AgPt in P4/mmm by rev-vdW-DF2 => B$_0$ 168 GPa
CoPt$_3$Ni$_2$ in No. 123, (110) face, 3.8 Å thick film by PBEsol => surface formation energy 2.46 J m⁻²
HfZr$_3$Si$_4$S$_4$ in No. 107 by r2SCAN => lattice constant a 5.002 Å, unit cell dimension c 16.28 Å
TaW$_2$Si$_6$ in No. 12, Sc on the Ta site, substitution level 1/5 by r2SCAN+D3(BJ)-ATM => substitutional energy 0.83 eV
hafnium germanate in No. 65, (100) face, 6.5 Å thick film by vdW-DF2 (remark: doubtful: it includes the strain energy of another functional's geometry) => surface formation energy 0.56 J m⁻²
pyrargyrite silver thioantimonite, Si on the Sb site, substitution level 1/4 by PBE => net magnetic moment of the simulation cell (spin only) 0.999 μ_B, highest spin moment of any atom 0.217 μ_B
AlGaSeS, 2D form by CHGNet 0.3.0 (machine-learned potential) => alloy formation energy referenced to the corresponding Al$_2$SeS and Ga$_2$SeS sheets -8.470 meV per atom
SnGeS$_2$Se$_2$ in No. 6, 2D form, 1-layer slab by MACE-MPA-0+D3(BJ) (machine-learned potential) => energy of cleavage 0.40 J m⁻²
Ga$_6$P$_5$N in No. 8, Zn on the Ga site (site 2 of 4), substitution level 1/18 by r2SCAN+rVV10 => substitutional energy 0.72 eV
HfPt$_2$S$_6$ in No. 12, 2D form, 2 monolayers by PBE+D3(BJ) => VBM depth below vacuum 5.83 eV
Sc3In4GaBAl3N12 in P3 by PBEsol0 => computed max. energy gap near E$_F$ 3.064 eV, computed HOMO-LUMO gap 3.064 eV
D022 VPt$_3$, (100) face, 5.8 Å thick film by PBEsol => surface formation energy 2.65 J m⁻²
ordered Sc$_{0.25}$Ga$_{0.75}$N in No. 221 by PBE => ρ 6.218 g/cm³, mean nearest-neighbour distance 2.179 Å, lattice constant a 4.359 Å, average bond length from Sc to its 6 closest atoms 2.179 Å, average bond length from Ga to its 6 closest atoms 2.179 Å
Zr2Sn3Se10 in C2/m by r2SCAN+D3(BJ) => formation energy -0.84 eV atom⁻¹
kieserite-type H$_2$FeSO$_5$, neutral Fe antisite on the S site, 36-atom simulation cell by r2SCAN (remark: not the ground state) => net magnetic moment of the simulation cell (spin only) 24 μ_B, highest spin moment of any atom 4.105 μ_B
PdCoO$_2$ delafossite, (11$\bar{2}$0) face, 7.0 Å thick film by PBE => D(E) averaged from about 0.2 eV below to about 0.2 eV above E$_F$ 0.534 states/eV per atom
ordered Hf$_{0.5}$Zr$_{0.5}$O$_2$ in No. 59, (010) face, 7.2 Å thick film by HSE06@PBE => VBM depth below vacuum 7.17 eV
MgTaNbO6 in P42nm, neutral Nb-on-Ta antisite, 36-atom cell, from the pure elements by SCAN (remark: doubtful: it includes the strain energy of another functional's geometry) => formation enthalpy 0.25 eV
ordered Sn$_{0.5}$Ge$_{0.5}$O$_2$ in No. 65 by PBE => computed max. energy gap near E$_F$ 1.017 eV, computed HOMO-LUMO gap 1.017 eV
Mg$_2$ZnSi$_2$GeP$_6$ in No. 8, S on the P site (next to 1 Ge, 2 Mg and 1 Zn), with 5.56% sulfur by PBE => D(E) averaged from about 0.4 eV below to about 0.4 eV above E$_F$ 0.212 states/eV per atom
FeNi$_3$B$_4$ in No. 38, (010) face, 5.7 Å thick film by PBE => vacuum work function 4.61 eV
γ-triphosphorus pentanitride in No. 44, (100) face, 6.5 Å thick film by LDA => surface formation energy 4.02 J m⁻²
C54 titanium digermanide in No. 70 by PBEsol => cell volume per atom 15.5 Å³ per atom [lab value: volume = 15.97 Å³/atom (diffraction)]
ordered Mo$_{0.25}$W$_{0.75}$O$_3$ in No. 229 by PBE => formation energy -2.06 eV atom⁻¹
Ag5CuSn2 in Pm, Au substituting for Ag (site 2 of 5), under +0.8% of biaxial strain in the (001) plane (on the ordered crystal's own axes), 20% Au by r2SCAN => D(E) averaged from about 0.4 eV below to about 0.4 eV above E$_F$ 0.263 states/eV per atom
alpha-tantalum hemicarbide in No. 164, (10$\bar{1}$0) face, 13.4 Å thick film by PBEsol => surface formation energy 3.96 J m⁻²
thortveitite-type cadmium pyroarsenate, (110) face, 11.1 Å thick film by HSE06@PBE => computed minimum direct band gap 3.745 eV
ordered PtGe$_{0.5}$Si$_{0.5}$ in No. 31 by PBE => D(E) averaged from about 0.2 eV below to about 0.2 eV above E$_F$ 0.225 states/eV per atom
ordered WGe$_{0.5}$Si$_{1.5}$ in No. 38, (010) face, 6.9 Å thick film by PBEsol => mean nearest-neighbour distance 2.533 Å, slab thickness between the outermost nuclei 5.069 Å, closest atom–atom distance 2.465 Å
TaWO$_4$ in No. 47 by r2SCAN => formation energy -2.39 eV atom⁻¹
IrCoAl$_2$ in No. 225, (110) face, 4.1 Å thick film by PBEsol => surface formation energy 2.43 J m⁻²
CdPbSeTe in P3m1 by PBE => computed minimum direct band gap 1.234 eV